Computed values

We ran rVV10 on orthorhombic Br in Cmce, No. 64 (at 4 GPa) and found that its hole mass (harmonic mean over directions) is 0.286 m_e.
We ran PET-MAD-S 1.6 (machine-learned potential) on rhombohedral ordered HgSe0.8Te0.2 in R3m, No. 160 and found that its formation energy is -0.24 eV per atom.
When cubic Ba3TiO5 in P-43m, No. 215 is calculated with GW (G0W0 from HSE06), the theoretical smallest direct gap is 4.019 eV.
We ran LAK on SnSTe in P21/m (remark: doubtful: it includes the strain energy of another functional's geometry) and found that its formation energy is -0.20 eV per atom.
We ran DFT-r2SCAN on monoclinic MgVS2 in C2/m, No. 12 and found that its longitudinal speed of sound in a polycrystal is 6.952 km/s, its transverse speed of sound in a polycrystal is 4.123 km/s and its elastic Debye temperature is 530.2 K.
Experiment gives TiAg (P4/nmm) a formation enthalpy of -3.199 kJ/mol (powder, direct synthesis calorimetry). We ran DFT-HSE06 on B11 TiAg (remark: doubtful: it includes the strain energy of another functional's geometry) and found that its formation energy is -0.04 eV per atom.
When tetragonal NbRu2Ni3Al4 in P4mm, No. 99 is calculated with SevenNet-0 (machine-learned potential), the lowest optical phonon at the zone centre (negative if imaginary) is 58.99 cm⁻¹.
When cubic SnTiO3 (started as Pmmm) is calculated with DFT-r2SCAN (remark: doubtful: it includes the strain energy of another functional's geometry), the energy relative to the P4mm structure is 116.2 meV/atom.
We ran DFT-PBEsol on Pd2MnGa in Fm-3m (at 10 GPa) and found that its density of states within about 0.2 eV of the Fermi level is 0.470 states/eV per atom, its mean Fermi velocity is 6.428 10⁵ m/s, its spin polarisation near the Fermi level is -21.14 % and its largest spin moment on one atom is 3.651 μB.
In the lab, Sc6TeO12 (R-3) shows a = 9.245, c = 8.734 Å (rhombohedral, 298 K, powder XRD). We ran DFT-HSE06 on rhombohedral Sc6TeO12 in R-3, No. 148 and found that its lattice constant a is 9.259 Å, its lattice constant c is 8.737 Å, its density is 4.525 g/cm³, its mean distance to the nearest neighbour is 1.993 Å, its shortest distance from O to its first shell of neighbours is 1.913 Å and its longest distance from O to its first shell of neighbours is 2.228 Å.
When monoclinic C6H8N2 in P2_1/c, No. 14 (at 6 GPa) is calculated with DSH, the theoretical band gap is 5.04 eV.
When hexagonal Nb3Hf3GeSi2 in P-62m, No. 189 (on the lattice of Zr3Hf3GeSi2) is calculated with GAM, the density of states within about 0.2 eV of the Fermi level is 0.566 states/eV per atom.